DFT results

Task: estimate the PBE+U result for V₃Sr₄NaO₁₂ (space group Im3̄m).
Answer: unit cell dimension a 7.918 Å

Q: What does PBE give for ordered Hg₀.₂₅Mg₀.₇₅S (space group Pm) (under 4.5 GPa pressure)?
A: The harmonic mean of the directional hole effective masses is 0.566 m₀.

Task: estimate the EAM (force field) result for Cu (space group Fm-3m) (at 12 GPa).
Answer: V/N 11.0 Å3/atom
Experiment gives Cu (Fm-3m) at ambient pressure a volume of 11.81 Å³/atom (diffraction).

Q: What does MS2 give for a two-dimensional crystal of Sn₂TeS₂Se?
A: The electronic density of states near the Fermi level (within about 0.2 eV) is 0.167 states/eV per atom.